Task: estimate the r2SCAN meta-GGA result for antiperovskite Ti3InC (space group Pm-3m) (on the lattice of Ti3AlC).
Answer: N(E) within ~0.2 eV of EF 0.596 states/eV per atom

Task: estimate the DFT (PBEsol) result for GaBAs2 (space group P-4m2) (-2% biaxial strain in the (001) plane).
Answer: V/N 18 Å^3/atom

Q: What does HSE06 hybrid DFT give for ordered AlAs0.5Sb0.5 (space group No. 115) (+1.5% biaxial strain parallel to (001))?
A: The computed minimum direct band gap is 1.278 eV.

Q: What does SevenNet-0 (machine-learned potential) give for beta-brass (CuZn) (space group No. 221)?
A: The V/N is 13 Å^3/atom.
As measured, CuZn (Pm-3m) has a volume of 12.77 Å³/atom (diffraction).

Q: What does DFT (PBEsol) give for ordered Ga0.5Al0.5Sb (space group No. 156) (remark: doubtful: the gap is so narrow that the bands may be crossed or inverted)?
A: The computed VBM–CBM gap is 0.1 eV.

Q: What does DFT (PBEsol) give for rock-salt AgCl (space group Fm-3m)?
A: The computed VBM–CBM gap is 0.7 eV.
In the lab, it shows a band gap of 3.25 eV (0 K, indirect).

Task: estimate the WC+SOC result for BaMg2Bi2 (space group No. 164).
Answer: computed VBM–CBM gap 0.0 eV

Task: estimate the HSE03 result for zinc blende ZnSe.
Answer: computed minimum direct band gap 2.234 eV
Experimentally, it has a band gap of 2.6 eV (cubic).